Relaxed structures from a DFT study of Au on Li's site in LiTaO3 (R3c)

They can include metastable forms and reference structures, such as a clean host or a free molecule. Learned potentials proposed many of the starting structures, and made any amorphous part.

A periodic cell (AuLi37O114Ta38, charge +4), relaxed in r2SCAN with forces of up to 0.12 eV/Å left:
190
Lattice="7.706 10.3812 4.6005 12.8434 -1.483 -4.6005 -5.1374 11.8642 -4.6005" pbc="T T T"
O 8.386 8.906 -7.457
O 6.083 10.53 -7.457
O 8.641 11.712 -7.456
Li 5.103 8.888 -6.868
Li 10.297 8.877 -6.871
Li 7.709 13.38 -6.866
Ta 7.704 10.382 -6.263
Ta 10.288 5.92 -6.153
Ta 2.547 10.374 -6.153
Ta 10.275 14.852 -6.153
O 12.144 3.019 -5.19
O 9.267 4.607 -5.213
O 6.788 5.722 -5.22
O 11.931 5.725 -5.208
O 4.507 7.466 -5.236
O 9.644 7.456 -5.214
O 1.556 9.05 -5.207
O 6.724 9.106 -5.154
O 11.827 9.072 -5.235
O -0.893 10.219 -5.19
O 4.199 10.165 -5.214
O 9.3 10.173 -5.156
O 1.92 11.916 -5.213
O 7.087 11.869 -5.155
O 12.197 11.919 -5.22
O 4.126 13.506 -5.219
O 9.268 13.526 -5.213
O 6.776 14.608 -5.236
O 11.923 14.624 -5.213
O 9.623 16.372 -5.208
O 11.86 17.909 -5.19
Li 7.712 7.434 -4.661
Li 5.147 11.847 -4.663
Li 10.251 11.864 -4.662
Li 10.233 2.954 -4.557
Li 2.573 7.41 -4.574
Li 12.842 7.424 -4.574
Li 0.005 11.904 -4.557
Li 7.695 16.31 -4.574
Li 12.871 16.287 -4.557
Ta 10.233 -0.053 -3.855
Ta 7.682 4.405 -3.899
Ta 5.125 8.89 -3.883
Ta 10.284 8.895 -3.884
Ta -2.599 13.408 -3.855
Ta 2.538 13.389 -3.899
Ta 7.7 13.36 -3.883
Ta 12.889 13.351 -3.9
Ta 15.475 17.79 -3.855
Ta 12.852 4.469 -3.847
Ta 0.009 8.879 -3.848
Ta 10.249 17.797 -3.847
Li 7.704 10.381 -3.355
O 8.613 -0.2 -2.913
O 5.768 1.528 -2.908
O 10.92 1.509 -2.939
O 3.576 3.125 -2.931
O 8.708 3.108 -2.935
O 13.857 3.135 -2.922
O 6.052 4.233 -2.913
O 11.199 4.238 -2.91
O 8.367 5.949 -2.903
O 3.197 5.966 -2.926
O 13.499 5.987 -2.914
O 0.999 7.561 -2.914
O 6.134 7.566 -2.918
O 11.3 7.58 -2.917
O -1.65 8.677 -2.922
O 3.478 8.67 -2.916
O 8.632 8.678 -2.92
O 13.781 8.688 -2.925
O 0.633 10.427 -2.911
O 5.763 10.431 -2.921
O 10.927 10.43 -2.918
O 16.052 10.437 -2.931
O -1.59 12.034 -2.938
O 3.531 12.025 -2.902
O 8.715 12.038 -2.921
O 13.855 12.026 -2.914
O 0.901 13.15 -2.935
O 16.338 13.134 -2.907
O 6.05 13.15 -2.917
O 11.211 13.174 -2.903
O -1.917 14.886 -2.914
O 3.204 14.887 -2.914
O 8.333 14.897 -2.917
O 13.5 14.889 -2.935
O 1.003 16.485 -2.908
O 6.132 16.492 -2.926
O 11.277 16.483 -2.911
O 16.414 16.462 -2.914
O 3.482 17.585 -2.93
O 8.612 17.6 -2.914
O 13.78 17.605 -2.937
O 10.903 19.335 -2.922
Li 7.684 1.48 -2.264
Li 5.124 5.931 -2.258
Li 10.321 5.921 -2.318
Li 15.347 5.896 -2.278
Li -0.004 6.005 -2.278
Li 2.53 10.345 -2.319
Li 12.847 10.373 -2.258
Li 0.003 14.849 -2.264
Li 5.139 14.841 -2.258
Li 15.421 14.816 -2.264
Li 10.257 14.88 -2.319
Li 7.766 19.245 -2.279
Ta 7.726 7.325 -1.664
Ta 5.045 11.891 -1.665
Ta 10.34 11.93 -1.665
Ta 10.277 2.926 -1.613
Ta 5.107 2.968 -1.576
Ta 0.027 3.144 -1.62
Ta 2.561 7.398 -1.575
Ta 12.858 7.421 -1.575
Ta 17.81 7.353 -1.62
Ta 15.423 11.84 -1.576
Ta -0.04 11.881 -1.613
Ta 2.581 16.338 -1.576
Ta 7.691 16.327 -1.575
Ta 12.874 16.339 -1.613
Ta 5.273 20.649 -1.62
O 17.098 11.615 -0.65
O 1.823 0.013 -0.636
O 4.073 1.63 -0.649
O 1.616 2.771 -0.605
O 6.767 2.759 -0.614
O 4.485 4.489 -0.602
O 9.62 4.491 -0.637
O 1.534 6.074 -0.634
O 6.698 6.096 -0.619
O 11.83 6.107 -0.622
O 4.202 7.175 -0.624
O 9.327 7.244 -0.597
O 14.52 7.194 -0.635
O 1.937 8.947 -0.624
O 6.962 8.905 -0.618
O 17.338 8.916 -0.604
O 12.232 8.954 -0.625
O 4.174 10.546 -0.597
O 9.354 10.48 -0.617
O 14.416 10.542 -0.602
O 19.626 10.474 -0.635
O 1.642 11.669 -0.636
O 11.918 11.655 -0.619
O 6.793 11.764 -0.616
O 4.493 13.397 -0.619
O 9.61 13.357 -0.598
O 14.774 13.383 -0.614
O 1.569 15.006 -0.614
O 6.677 15.018 -0.624
O 11.848 14.988 -0.636
O 4.209 16.116 -0.602
O 9.343 16.094 -0.624
O 1.939 17.902 -0.649
O 7.056 17.88 -0.635
O 4.155 19.461 -0.604
O 1.663 20.66 -0.636
Li 5.031 8.826 -0.114
Li 10.386 8.846 -0.114
Li 7.691 13.474 -0.112
Li 7.674 4.447 0.029
Li 12.858 13.325 0.03
Li 2.577 13.375 0.029
Li 2.567 4.48 0.062
Li 15.382 8.885 0.061
Li 5.16 17.781 0.061
Ta 7.703 10.382 0.234
Ta 5.134 5.922 0.729
Ta 10.242 5.865 0.658
Ta 2.523 10.442 0.657
Ta 12.85 10.387 0.729
Ta 5.125 14.837 0.729
Ta 10.345 14.838 0.657
O 3.487 5.735 1.689
O 5.767 7.493 1.679
O 10.889 7.469 1.662
O 3.587 9.081 1.663
O 13.836 9.055 1.689
O 11.174 10.151 1.68
O 6.168 13.504 1.68
O 8.633 14.598 1.663
O 5.787 16.358 1.688
O 8.551 9.103 1.809
O 6.172 10.288 1.811
O 8.387 11.756 1.81
Li 7.652 7.33 2.313
Li 10.373 11.864 2.314
Li 5.085 11.953 2.312
Au 7.703 10.382 3.092

A periodic cell (AuLi37O114Ta38), relaxed in r2SCAN with forces of up to 0.15 eV/Å left:
190
Lattice="7.706 10.3812 4.6005 12.8434 -1.483 -4.6005 -5.1374 11.8642 -4.6005" pbc="T T T"
O 8.363 8.886 -7.435
O 6.087 10.562 -7.439
O 8.675 11.699 -7.431
Li 5.132 8.892 -6.851
Li 10.282 8.894 -6.847
Li 7.702 13.354 -6.848
Ta 10.283 5.926 -6.169
Ta 2.562 10.376 -6.168
Ta 7.707 10.379 -6.19
Ta 10.275 14.838 -6.167
O 12.212 3.057 -5.244
O 9.281 4.601 -5.216
O 6.791 5.73 -5.222
O 11.93 5.735 -5.217
O 4.495 7.46 -5.217
O 9.637 7.453 -5.212
O 1.574 9.045 -5.215
O 6.703 9.066 -5.202
O 11.844 9.06 -5.216
O -0.888 10.138 -5.246
O 4.207 10.175 -5.212
O 9.348 10.169 -5.202
O 1.916 11.909 -5.217
O 7.07 11.908 -5.203
O 12.194 11.914 -5.223
O 4.138 13.498 -5.22
O 9.279 13.516 -5.209
O 6.783 14.624 -5.217
O 11.925 14.635 -5.216
O 9.617 16.361 -5.216
O 11.794 17.94 -5.243
Li 10.282 2.958 -4.565
Li 2.574 7.411 -4.56
Li 7.708 7.42 -4.561
Li 12.843 7.418 -4.561
Li -0.009 11.86 -4.566
Li 5.143 11.858 -4.56
Li 10.27 11.86 -4.56
Li 7.702 16.308 -4.56
Li 12.847 16.32 -4.564
Ta 12.848 4.45 -3.874
Ta 7.71 4.45 -3.879
Ta -0.001 8.891 -3.874
Ta 5.143 8.9 -3.876
Ta 10.268 8.901 -3.876
Ta 2.568 13.341 -3.879
Ta 7.705 13.338 -3.876
Ta 12.838 13.348 -3.879
Ta 10.268 17.798 -3.872
Ta 10.245 -0.009 -3.847
Ta -2.561 13.379 -3.843
Ta 15.431 17.775 -3.845
O 8.592 -0.19 -2.916
O 5.778 1.533 -2.92
O 10.914 1.528 -2.906
O 3.572 3.128 -2.915
O 8.707 3.128 -2.916
O 13.851 3.125 -2.919
O 11.2 4.237 -2.919
O 6.062 4.257 -2.926
O 3.218 5.983 -2.926
O 8.356 5.981 -2.922
O 13.49 5.985 -2.925
O 1.006 7.57 -2.922
O 6.141 7.575 -2.914
O 11.276 7.574 -2.919
O -1.651 8.688 -2.921
O 3.489 8.693 -2.92
O 8.628 8.692 -2.914
O 13.758 8.694 -2.926
O 0.636 10.427 -2.921
O 5.781 10.428 -2.915
O 10.919 10.429 -2.915
O 16.054 10.428 -2.919
O -1.567 12.032 -2.902
O 3.57 12.02 -2.92
O 8.708 12.025 -2.913
O 13.833 12.021 -2.924
O 0.925 13.142 -2.917
O 6.058 13.14 -2.914
O 11.192 13.144 -2.921
O 16.332 13.136 -2.92
O -1.889 14.901 -2.916
O 3.222 14.869 -2.926
O 8.352 14.877 -2.921
O 13.486 14.875 -2.918
O 16.416 16.435 -2.915
O 1.006 16.476 -2.918
O 6.14 16.465 -2.924
O 11.279 16.48 -2.917
O 3.492 17.587 -2.919
O 8.62 17.588 -2.923
O 13.77 17.584 -2.903
O 10.917 19.331 -2.922
Li 7.695 1.491 -2.257
Li 5.139 5.938 -2.265
Li 10.277 5.928 -2.27
Li 15.385 5.918 -2.263
Li 0.002 5.957 -2.263
Li 2.565 10.379 -2.271
Li 7.706 10.38 -2.265
Li 12.836 10.378 -2.265
Li 0.015 14.834 -2.257
Li 5.141 14.823 -2.265
Li 10.275 14.831 -2.268
Li 15.408 14.814 -2.258
Li 7.729 19.262 -2.262
Ta 0.034 3.031 -1.621
Ta 5.153 2.974 -1.574
Ta 10.276 2.953 -1.58
Ta 2.573 7.421 -1.579
Ta 7.709 7.41 -1.578
Ta 12.835 7.413 -1.579
Ta 17.899 7.406 -1.622
Ta -0.009 11.867 -1.581
Ta 5.134 11.862 -1.578
Ta 10.277 11.865 -1.577
Ta 15.398 11.87 -1.575
Ta 2.57 16.296 -1.575
Ta 7.711 16.303 -1.577
Ta 12.852 16.316 -1.578
Ta 5.18 20.691 -1.627
O 2.199 0.084 -0.668
O 19.391 10.741 -0.661
O 1.539 20.327 -0.652
O 4.181 1.695 -0.572
O 1.644 2.765 -0.602
O 6.807 2.768 -0.627
O 4.492 4.514 -0.635
O 9.626 4.493 -0.621
O 1.576 6.099 -0.613
O 6.708 6.089 -0.618
O 11.84 6.082 -0.627
O 4.219 7.211 -0.629
O 9.36 7.204 -0.621
O 14.481 7.212 -0.615
O 7.072 8.947 -0.622
O 12.198 8.947 -0.631
O 17.335 8.939 -0.606
O 1.918 8.953 -0.63
O 4.13 10.539 -0.619
O 9.268 10.548 -0.621
O 14.399 10.53 -0.632
O 6.782 11.648 -0.621
O 1.649 11.664 -0.621
O 11.925 11.662 -0.62
O 16.999 11.67 -0.579
O 4.489 13.394 -0.621
O 9.634 13.401 -0.621
O 14.753 13.407 -0.627
O 1.564 14.972 -0.624
O 6.705 14.985 -0.628
O 11.847 14.986 -0.618
O 4.232 16.102 -0.633
O 9.363 16.108 -0.627
O 1.946 17.789 -0.583
O 7.064 17.831 -0.615
O 4.142 19.44 -0.605
Li 7.706 4.448 0.042
Li 2.577 4.46 0.041
Li 5.139 8.896 0.014
Li 10.276 8.898 0.012
Li 15.399 8.896 0.042
Li 2.57 13.347 0.042
Li 7.706 13.344 0.014
Li 12.845 13.345 0.043
Li 5.144 17.783 0.042
Ta 5.13 5.922 0.715
Ta 10.267 5.903 0.707
Ta 2.549 10.4 0.707
Ta 7.704 10.38 0.725
Ta 12.854 10.379 0.715
Ta 5.132 14.838 0.715
Ta 10.299 14.834 0.71
O 5.759 7.468 1.644
O 8.729 9.027 1.642
O 11.203 10.15 1.641
O 8.365 11.941 1.644
O 6.156 13.524 1.647
O 3.483 5.732 1.681
O 10.954 7.437 1.666
O 3.533 9.041 1.667
O 13.844 9.05 1.682
O 6.028 10.171 1.65
O 8.63 14.662 1.668
O 5.789 16.363 1.679
Li 7.668 7.382 2.334
Li 10.322 11.844 2.336
Li 5.129 11.907 2.337
Au 7.732 10.377 3.998

A periodic cell (AuLi37O114Ta38, charge +1, atomic moments summing to 0.9 μB), relaxed in r2SCAN:
190
Lattice="7.706 10.3812 4.6005 12.8434 -1.483 -4.6005 -5.1374 11.8642 -4.6005" pbc="T T T"
O 8.352 8.902 -7.493
O 6.099 10.561 -7.465
O 8.685 11.694 -7.451
Li 5.135 8.898 -6.865
Li 10.278 8.898 -6.861
Li 7.707 13.351 -6.868
Ta 10.293 5.926 -6.16
Ta 2.564 10.382 -6.166
Ta 7.701 10.392 -6.185
Ta 10.274 14.85 -6.151
O 11.77 17.926 -5.253
O 12.191 3.024 -5.221
O 9.28 4.61 -5.211
O 6.787 5.723 -5.214
O 11.931 5.731 -5.215
O 4.492 7.458 -5.208
O 9.632 7.458 -5.221
O 1.564 9.058 -5.216
O 6.704 9.067 -5.211
O 11.839 9.065 -5.223
O -0.905 10.174 -5.232
O 4.208 10.176 -5.213
O 9.346 10.166 -5.217
O 1.922 11.919 -5.216
O 7.067 11.914 -5.211
O 12.195 11.921 -5.219
O 4.141 13.504 -5.219
O 9.279 13.517 -5.207
O 6.784 14.626 -5.219
O 11.924 14.64 -5.203
O 9.602 16.364 -5.207
O 14.262 18.95 -5.14
Li 10.273 2.964 -4.561
Li 2.57 7.416 -4.558
Li 7.706 7.42 -4.56
Li 12.836 7.419 -4.563
Li 5.141 11.861 -4.559
Li 10.268 11.862 -4.561
Li 7.696 16.312 -4.555
Li 12.833 16.321 -4.563
Li -0.011 11.879 -4.549
Ta 10.251 -0.011 -3.862
Ta 12.852 4.45 -3.865
Ta 7.713 4.454 -3.871
Ta 0.001 8.89 -3.866
Ta 5.143 8.901 -3.874
Ta 10.266 8.905 -3.877
Ta 7.706 13.349 -3.872
Ta 2.565 13.352 -3.881
Ta 12.839 13.352 -3.867
Ta 10.261 17.799 -3.864
Ta -2.539 13.42 -3.839
Ta 15.403 17.724 -3.834
O 8.613 -0.192 -2.917
O 5.78 1.541 -2.918
O 10.922 1.53 -2.926
O 3.572 3.129 -2.904
O 8.713 3.125 -2.918
O 13.855 3.127 -2.914
O 11.2 4.241 -2.917
O 6.062 4.259 -2.923
O 3.21 5.983 -2.918
O 8.357 5.984 -2.914
O 13.483 5.987 -2.922
O 0.999 7.573 -2.921
O 6.143 7.578 -2.913
O 11.274 7.579 -2.922
O -1.661 8.69 -2.929
O 3.489 8.691 -2.921
O 8.626 8.694 -2.916
O 13.749 8.702 -2.931
O 0.634 10.434 -2.922
O 5.777 10.434 -2.914
O 10.914 10.434 -2.919
O 16.056 10.428 -2.927
O -1.567 12.035 -2.923
O 3.57 12.03 -2.918
O 8.709 12.03 -2.913
O 13.849 12.028 -2.918
O 6.058 13.143 -2.914
O 11.193 13.147 -2.915
O 16.333 13.142 -2.919
O 0.925 13.151 -2.917
O -1.872 14.921 -2.904
O 3.22 14.885 -2.918
O 8.345 14.884 -2.914
O 13.487 14.88 -2.911
O 16.41 16.426 -2.915
O 1.009 16.489 -2.912
O 6.137 16.473 -2.919
O 11.274 16.482 -2.908
O 3.495 17.6 -2.917
O 8.615 17.591 -2.915
O 13.762 17.575 -2.885
O 10.916 19.334 -2.921
Li 7.701 1.493 -2.257
Li 0.003 5.948 -2.26
Li 5.136 5.943 -2.259
Li 10.278 5.934 -2.275
Li 15.361 5.909 -2.262
Li 2.564 10.382 -2.283
Li 7.704 10.384 -2.273
Li 12.835 10.389 -2.269
Li 5.142 14.827 -2.259
Li 10.267 14.832 -2.263
Li 7.745 19.265 -2.264
Li 0.024 14.847 -2.245
Li 15.404 14.807 -2.241
Ta 5.226 20.7 -1.675
Ta 10.282 2.948 -1.587
Ta 0.031 3.024 -1.603
Ta 5.156 2.985 -1.57
Ta 2.572 7.425 -1.575
Ta 7.707 7.416 -1.575
Ta 12.835 7.423 -1.578
Ta 17.817 7.413 -1.647
Ta -0.024 11.875 -1.588
Ta 5.124 11.871 -1.58
Ta 10.276 11.869 -1.575
Ta 15.422 11.872 -1.582
Ta 2.578 16.3 -1.581
Ta 7.709 16.311 -1.569
Ta 12.839 16.309 -1.559
O 2.151 0.194 -0.738
O 19.532 10.551 -0.654
O 4.195 1.699 -0.561
O 1.638 2.794 -0.585
O 6.812 2.777 -0.623
O 4.497 4.522 -0.626
O 9.628 4.495 -0.62
O 1.563 6.1 -0.617
O 6.705 6.103 -0.607
O 11.836 6.091 -0.625
O 4.213 7.219 -0.618
O 9.358 7.214 -0.612
O 14.476 7.215 -0.612
O 1.907 8.962 -0.642
O 7.064 8.954 -0.622
O 12.202 8.957 -0.631
O 17.309 8.953 -0.626
O 4.126 10.545 -0.619
O 14.418 10.538 -0.626
O 9.263 10.552 -0.62
O 1.643 11.678 -0.63
O 6.776 11.661 -0.613
O 11.929 11.666 -0.624
O 17.068 11.657 -0.622
O 4.492 13.405 -0.618
O 9.631 13.399 -0.612
O 14.776 13.395 -0.617
O 1.564 14.998 -0.617
O 6.703 14.992 -0.615
O 11.841 14.975 -0.609
O 4.224 16.119 -0.618
O 9.355 16.109 -0.615
O 1.939 17.843 -0.612
O 7.058 17.852 -0.623
O 4.104 19.523 -0.619
Li 2.579 4.484 0.047
Li 7.701 4.458 0.039
Li 5.136 8.901 0.005
Li 10.278 8.914 -0.015
Li 12.854 13.344 0.044
Li 2.57 13.364 0.037
Li 7.704 13.352 0.025
Li 5.14 17.81 0.036
Li 15.395 8.896 0.051
Ta 5.128 5.933 0.726
Ta 10.263 5.889 0.69
Ta 2.523 10.424 0.683
Ta 7.688 10.395 0.705
Ta 12.874 10.394 0.703
Ta 5.14 14.839 0.724
Ta 10.297 14.831 0.72
O 3.499 9.037 1.647
O 11.205 10.158 1.629
O 3.482 5.739 1.687
O 10.954 7.447 1.674
O 5.759 7.479 1.673
O 8.717 9.059 1.664
O 13.849 9.062 1.681
O 6.041 10.158 1.681
O 8.35 11.921 1.677
O 6.147 13.52 1.68
O 8.627 14.639 1.681
O 5.79 16.364 1.686
Li 7.675 7.394 2.3
Li 5.145 11.882 2.334
Li 10.301 11.851 2.306
Au 7.868 10.138 4.087

A periodic cell (AuLi37O114Ta38, charge +3, atomic moments summing to 0.9 μB), relaxed in r2SCAN:
190
Lattice="7.706 10.3812 4.6005 12.8434 -1.483 -4.6005 -5.1374 11.8642 -4.6005" pbc="T T T"
Au 7.726 10.368 -8.986
O 6.195 10.505 -7.651
O 8.592 11.617 -7.639
O 8.38 8.87 -7.458
Li 5.114 8.869 -6.898
Li 10.318 8.877 -6.875
Li 7.69 13.371 -6.889
Ta 10.307 5.94 -6.166
Ta 2.568 10.361 -6.17
Ta 10.249 14.855 -6.173
Ta 7.718 10.356 -6.047
O 4.244 10.173 -5.255
O 9.256 13.49 -5.26
O 12.205 3.039 -5.239
O 9.279 4.619 -5.217
O 6.79 5.728 -5.231
O 11.932 5.741 -5.21
O 4.498 7.473 -5.232
O 9.631 7.48 -5.241
O 6.72 9.036 -5.203
O 1.568 9.057 -5.214
O 11.828 9.067 -5.234
O -0.928 10.183 -5.228
O 9.368 10.224 -5.2
O 1.936 11.909 -5.225
O 7.034 11.903 -5.244
O 12.194 11.926 -5.237
O 4.126 13.51 -5.228
O 6.784 14.619 -5.237
O 11.91 14.627 -5.229
O 9.624 16.367 -5.218
O 11.854 17.969 -5.224
Li 10.294 3.023 -4.587
Li 2.565 7.409 -4.567
Li 12.854 7.426 -4.561
Li 0.039 11.828 -4.59
Li 5.118 11.869 -4.552
Li 7.699 16.321 -4.566
Li 12.813 16.315 -4.585
Li 7.717 7.39 -4.547
Li 10.291 11.891 -4.54
Ta 10.145 0.117 -3.969
Ta -2.409 13.413 -3.962
Ta 7.734 4.456 -3.898
Ta 12.847 4.451 -3.87
Ta -0.003 8.898 -3.873
Ta 5.105 8.896 -3.86
Ta 10.294 8.881 -3.858
Ta 2.558 13.333 -3.889
Ta 7.712 13.369 -3.873
Ta 12.821 13.378 -3.899
Ta 15.413 17.645 -3.905
Ta 10.278 17.805 -3.871
O 8.628 -0.194 -2.916
O 5.779 1.538 -2.933
O 10.926 1.517 -2.931
O 3.565 3.134 -2.929
O 8.707 3.121 -2.935
O 13.855 3.114 -2.936
O 11.193 4.233 -2.931
O 6.055 4.257 -2.929
O 3.211 5.998 -2.931
O 8.345 5.982 -2.93
O 13.489 5.977 -2.917
O 0.994 7.583 -2.917
O 6.13 7.586 -2.92
O 11.284 7.565 -2.92
O -1.665 8.68 -2.936
O 3.468 8.705 -2.923
O 8.629 8.69 -2.931
O 13.757 8.692 -2.928
O 0.628 10.44 -2.932
O 5.772 10.432 -2.933
O 10.918 10.424 -2.92
O 16.058 10.435 -2.926
O -1.591 12.025 -2.94
O 3.565 12.03 -2.926
O 8.71 12.031 -2.937
O 13.829 12.02 -2.936
O 0.907 13.146 -2.939
O 6.063 13.138 -2.937
O 11.191 13.146 -2.932
O 16.326 13.14 -2.936
O -1.907 14.874 -2.922
O 3.213 14.885 -2.929
O 8.357 14.886 -2.932
O 13.491 14.887 -2.936
O 16.401 16.421 -2.913
O 1.004 16.482 -2.929
O 6.147 16.472 -2.937
O 11.289 16.48 -2.932
O 3.489 17.6 -2.929
O 8.634 17.596 -2.926
O 13.768 17.602 -2.941
O 10.922 19.342 -2.931
Li 10.275 5.931 -2.28
Li 15.39 5.923 -2.279
Li 0 5.961 -2.277
Li 5.134 5.962 -2.268
Li 2.557 10.389 -2.275
Li 7.702 10.384 -2.266
Li 12.817 10.369 -2.266
Li 5.154 14.821 -2.275
Li 10.275 14.838 -2.276
Li 7.739 19.266 -2.279
Li 7.684 1.493 -2.245
Li 0.024 14.846 -2.247
Li 15.403 14.8 -2.244
Ta 0.038 3.048 -1.65
Ta 17.889 7.435 -1.655
Ta 5.181 20.664 -1.663
Ta 10.274 2.948 -1.589
Ta 5.173 3.026 -1.639
Ta 2.561 7.416 -1.569
Ta 7.702 7.422 -1.581
Ta 12.854 7.413 -1.568
Ta -0.021 11.878 -1.589
Ta 5.139 11.869 -1.583
Ta 10.271 11.869 -1.582
Ta 15.335 11.877 -1.637
Ta 2.587 16.282 -1.62
Ta 7.705 16.324 -1.579
Ta 12.853 16.324 -1.584
O 1.851 0.034 -0.662
O 4.143 1.607 -0.665
O 19.49 10.609 -0.694
O 1.693 20.623 -0.656
O 1.641 2.75 -0.629
O 6.773 2.756 -0.634
O 4.483 4.49 -0.62
O 9.617 4.49 -0.629
O 1.559 6.097 -0.622
O 6.688 6.101 -0.627
O 11.838 6.091 -0.627
O 4.209 7.215 -0.616
O 9.353 7.203 -0.629
O 14.504 7.203 -0.63
O 12.203 8.941 -0.613
O 1.923 8.957 -0.625
O 7.065 8.952 -0.628
O 17.335 8.961 -0.632
O 9.267 10.549 -0.628
O 14.412 10.544 -0.624
O 4.126 10.554 -0.622
O 11.919 11.649 -0.625
O 1.638 11.675 -0.627
O 6.782 11.657 -0.629
O 17.046 11.708 -0.634
O 4.502 13.411 -0.637
O 9.634 13.403 -0.626
O 14.763 13.406 -0.642
O 1.56 15.008 -0.634
O 6.699 15.007 -0.63
O 11.85 14.994 -0.627
O 4.212 16.129 -0.627
O 9.359 16.112 -0.636
O 1.904 17.868 -0.65
O 7.068 17.861 -0.635
O 4.132 19.449 -0.609
Li 2.557 4.487 0.024
Li 7.68 4.452 0.01
Li 5.143 8.912 -0.018
Li 10.264 8.903 -0.025
Li 15.384 8.88 0.032
Li 12.842 13.335 0.003
Li 2.579 13.372 -0.003
Li 7.7 13.351 -0.016
Li 5.184 17.793 0.033
Ta 5.133 5.936 0.719
Ta 10.257 5.885 0.68
Ta 2.535 10.423 0.688
Ta 7.709 10.387 0.714
Ta 12.845 10.383 0.721
Ta 5.129 14.847 0.711
Ta 10.305 14.85 0.691
O 3.48 5.716 1.676
O 10.934 7.441 1.67
O 5.775 7.467 1.693
O 3.554 9.067 1.674
O 8.715 9.054 1.662
O 13.862 9.064 1.679
O 6.057 10.178 1.668
O 11.197 10.175 1.695
O 8.346 11.923 1.669
O 6.149 13.531 1.657
O 8.632 14.658 1.661
O 5.78 16.375 1.679
Li 5.165 11.885 2.248
Li 10.26 11.867 2.235
Li 7.699 7.432 2.273
